r2SCAN run on Sb2Se3 (C2/m) finished: theoretical Eg^dir = 0.373 eV [measured: Sb2Se3 (orthorhombic, Pnma): smallest direct gap = 1.17 eV (298 K)]
PBE run on AlNiCoTi (P4mm) finished: magnetic moment per atom = 0.20 μB per atom
PBE run on TiSi4C5 (R3m) finished: direction-averaged hole mass mh (harmonic mean) = 0.784 m₀
PBEsol run on V2GaAlSe8 (C2), ε_biax = -1.5% in the (001) plane (remark: doubtful: the gap is so narrow that the bands may be crossed or inverted) finished: theoretical band gap = 0.09 eV
PBE+D3(BJ) run on PtNbSe2Te2 (P2/m) finished: average of the 6 shortest interatomic distances from the Nb site = 2.727 Å
r2SCAN run on Cr2MnSb3 (P-3m1) finished: DOS within ~0.4 eV of EF = 0.439 states/eV per atom, spin polarisation of the electronic states near the Fermi level = 25.26 %, maximum site-projected spin moment = 3.483 Bohr magnetons
PBE run on ReMoS2Se2 (P3m1) finished: DOS within ~0.4 eV of EF = 0.415 states/eV per atom
PBE run on MoTe2, two-dimensional crystal finished: heat of formation = -0.28 eV/atom
r2SCAN run on PtCs2C2 (P-3m1), ε_biax = -0.75% in the (10-10) plane finished: average electron effective mass = 0.31 m₀
HSEsol run on cubic SrVO3 (Pm-3m), spins ferromagnetic finished: theoretical band gap = 0.00 eV
PBE run on GaAgSSe (I212121) finished: theoretical band gap = 0.54 eV [measured: GaAgSSe (alloy, I-42d): band gap = 2.33 eV (nanostructure, UV-vis absorption edge extrapolation)]
PBEsol run on VTiO4 (Pmn21), ε_biax = +0.5% in the (001) plane finished: mean atomic volume = 10.1 Å^3/atom
MACE-MPA-0 (machine-learned potential) run on Ag6TeSe5 (P3m1), -4.5% biaxial strain in (0001), no Poisson relaxation finished: E(ε) − E(0) = 29.18 meV atom⁻¹, mean in-plane normal stress in the tension-positive convention = -4.401 GPa
PBEsol run on ordered Ga0.5Al1.5O3 (R3), ε_[11-20] = -1%, uniaxial (remark: doubtful) finished: direction-averaged hole mass mh (harmonic mean) = 1.691 m₀
PBE run on AgGaSeTe (Fmmm) (remark: doubtful) finished: DOS within ~0.2 eV of EF = 0.035 states/eV per atom
PET-OMAD-S (machine-learned potential) run on AlGa3PAs3 (Amm2), ε_[010] = +1.6%, uniaxial finished: mean atomic volume = 22.3 Å^3/atom
MS2 run on ZrSSe, two-dimensional crystal (remark: doubtful) finished: EA = 5.09 eV
PBE run on AlAuCa2O4 (P4/mmm) finished: DOS within ~0.2 eV of EF = 0.197 states/eV per atom
MACE-MPA-0 (machine-learned potential) run on TaNbW2 (P2/m), +3% uniaxial strain along [010], other dimensions held finished: E(ε) − E(0) = 17.77 meV atom⁻¹, uniaxial tensile stress (negative in compression) = 10.78 GPa
HSE06@PBE run on InGaN2 (P3m1), -0.5% uniaxial strain along [0001] finished: theoretical Eg^dir = 1.309 eV [measured: In0.5Ga0.5N (alloy, wurtzite, P63mc): band gap = 1.75 eV (film, 295 K, optical absorption)]
r2SCAN run on Ga2InBi3N6 (P3m1) finished: theoretical band gap = 0.00 eV
PET-OMat-S (machine-learned potential) run on CdMgGe2O4 (P4mm) finished: mean atomic volume = 15.6 Å^3/atom
PBEsol run on FeScLa2O6 (R-3) finished: magnetic moment per atom = 0.10 μB per atom
SevenNet-0 (machine-learned potential) run on GeSi2N4 (Imma), ε_biax = +0.8% in the (001) plane (remark: without LO-TO splitting) finished: highest optical phonon frequency at Γ = 882 cm⁻¹